Crystal, Symmetry, System, Functional, Result, measured
TaMn4Os, F-43m, -, r²SCAN, mean density of states in a window of roughly ±0.2 eV centred on E_F 0.875 states/eV per atom, -
CaY2Pt3, P4/mmm, on the lattice of CaSc2Pt3, PBEsol, "mean density of states in a window of roughly ±0.2 eV centred on E_F 0.427 states/eV per atom; Drude plasma energy ħω_p averaged over directions 6.684 eV; Drude ħω_p (ab-plane component) 6.658 eV; bare c-axis plasma frequency ω_p,c 6.736 eV; bulk resistivity × MFP, directional mean 9.864 10⁻¹⁶ Ω m²; basal-plane ρλ 9.854 10⁻¹⁶ Ω m²", -
CrIr5, Cmmm, on the lattice of CrCu5, r²SCAN+rVV10, mean density of states in a window of roughly ±0.2 eV centred on E_F 0.707 states/eV per atom, -
Ga2RhMg3, Immm, -, PBEsol, mean density of states in a window of roughly ±0.2 eV centred on E_F 0.465 states/eV per atom; polycrystalline shear modulus in the Voigt-Reuss-Hill approximation 25.29 GPa; E_Hill 67.84 GPa; ν (Hill average) 0.341; longitudinal sound speed in the polycrystalline material 4.619 km s⁻¹; aggregate shear-wave velocity V_S 2.268 km s⁻¹, -
Pb2Ge3C, Cm, -, r²SCAN+rVV10+SOC, mean density of states in a window of roughly ±0.2 eV centred on E_F 0.107 states/eV per atom, -
IrTi2Mg, Fm-3m, at the lattice parameters of MgSc2Ir, r²SCAN+SOC, mean density of states in a window of roughly ±0.2 eV centred on E_F 1.196 states/eV per atom; avg. Fermi velocity v_F 1.799 10⁵ m/s, -
GaAu, I41/amd, -, r²SCAN, mean density of states in a window of roughly ±0.2 eV centred on E_F 0.397 states/eV per atom; avg. Fermi velocity v_F 8.304 10⁵ m/s, -
GaBNSb, P3m1, +3.6% biaxial strain in the (0001) plane, HSE06, mean density of states in a window of roughly ±0.2 eV centred on E_F 0.096 states/eV per atom, -
Mn2As (dimanganese arsenide), P4/nmm, +2% axial strain in the [100] direction, r²SCAN, mean density of states in a window of roughly ±0.2 eV centred on E_F 0.522 states/eV per atom; spin polarization around the Fermi energy -11.39 %; maximum site-projected spin moment 4.027 Bohr magnetons, "unstrained Mn2As (P4/nmm): ordered moment = 3.5 μB (for Mn, neutron powder diffraction)"
AuPd, I41/amd, -, HSE06, mean density of states in a window of roughly ±0.2 eV centred on E_F 0.214 states/eV per atom, -
Pt2Zr2Ca, I4/mmm, -, LDA, mean density of states in a window of roughly ±0.2 eV centred on E_F 0.510 states/eV per atom, -
W2Nb2CN3, Pmm2, at the lattice parameters of V2W2CN3, r²SCAN+SOC, mean density of states in a window of roughly ±0.2 eV centred on E_F 0.245 states/eV per atom, -
GaRhHf4, P4/mmm, -, PBEsol, "mean density of states in a window of roughly ±0.2 eV centred on E_F 0.576 states/eV per atom; Drude plasma energy ħω_p averaged over directions 4.201 eV; Drude ħω_p (ab-plane component) 4.717 eV; bare c-axis plasma frequency ω_p,c 2.904 eV; bulk resistivity × MFP, directional mean 14.25 10⁻¹⁶ Ω m²; basal-plane ρλ 11.46 10⁻¹⁶ Ω m²", -
Ni3Si, Pm-3m, -, OFR2, mean density of states in a window of roughly ±0.2 eV centred on E_F 0.559 states/eV per atom; avg. Fermi velocity v_F 1.526 10⁵ m/s, -
CuLi4Si, P4/mmm, -, HSE06, mean density of states in a window of roughly ±0.2 eV centred on E_F 0.251 states/eV per atom, -
Ni2La2SiAs, P-6m2, -, PBEsol, mean density of states in a window of roughly ±0.2 eV centred on E_F 0.627 states/eV per atom; polycrystalline shear modulus in the Voigt-Reuss-Hill approximation 40.61 GPa; E_Hill 107.8 GPa; C11 164.9 GPa; C12 97.76 GPa; C13 68.89 GPa, -
Mo4GeSn3, P-6m2, -, HISS+SOC, mean density of states in a window of roughly ±0.2 eV centred on E_F 0.327 states/eV per atom, -
ordered GaP0.25Sb0.75, Cm, -, optB88-vdW, mean density of states in a window of roughly ±0.2 eV centred on E_F 0.038 states/eV per atom, -
Mo3V3N4, P4mm, -, PBEsol, mean density of states in a window of roughly ±0.2 eV centred on E_F 0.450 states/eV per atom, -
Ge9C, R3m, -, PBEsol, mean density of states in a window of roughly ±0.2 eV centred on E_F 0.080 states/eV per atom, -
ordered Hf0.5Zr0.5PtGa2, Amm2, -, HSE06, mean density of states in a window of roughly ±0.2 eV centred on E_F 0.272 states/eV per atom, -
Mg3Ba, P63/mmc, -, N12-SX, mean density of states in a window of roughly ±0.2 eV centred on E_F 0.701 states/eV per atom, -
Nb2Ta, Cmmm, -, HSE06, mean density of states in a window of roughly ±0.2 eV centred on E_F 1.160 states/eV per atom, -
Au5Ag, P-6m2, -, PBEsol, "mean density of states in a window of roughly ±0.2 eV centred on E_F 0.296 states/eV per atom; Drude plasma energy ħω_p averaged over directions 8.433 eV; Drude ħω_p (ab-plane component) 8.840 eV; bare c-axis plasma frequency ω_p,c 7.552 eV; bulk resistivity × MFP, directional mean 8.756 10⁻¹⁶ Ω m²; basal-plane ρλ 7.894 10⁻¹⁶ Ω m²", -